Calculated properties

Calculations on α′-Ag3In (space group Pm-3m, cubic) with PBE yield a lattice constant a of 4.236 Å, a density of 9.576 g/cm³ and a mean distance to the nearest neighbour of 2.995 Å. When it is measured, a = 4.144 Å (diffraction).

Calculations on tetragonal BiF2I2Na (space group P4mm, tetragonal) with PBE0 yield a theoretical smallest direct gap of 2.993 eV.

Calculations on orthorhombic CNNbW (space group Pmm2, orthorhombic) ((010) in-plane biaxial strain of -3%) with PBEsol (remark: without LO-TO splitting) yield a top optical phonon of 719 cm⁻¹.

With LDA, we obtain for tetragonal C2Hf5N3 (space group I4/mmm, tetragonal) (+1.2% axial strain in the [001] direction) a density of states within about 0.2 eV of the Fermi level of 0.235 states/eV per atom.